Simulation summary

| formula | symmetry | method | result | experimental value |
|---|---|---|---|---|
| BaGa2Te4 | Cccm | r²SCAN | average volume per atom 36.0 Å^3/atom | - |
| B2O3-II | - | r²SCAN | average volume per atom 7.5 Å^3/atom | B2O3 (P3121): volume 9.05 Å³/atom (diffraction) |
| MgSc2O4 | Cmc21 | PBE | calculated minimum vertical gap between the valence and conduction bands 3.19 eV | - |
| RbYbBr3 | Pnma | PBE | enthalpy of formation -1.88 eV atom⁻¹ | - |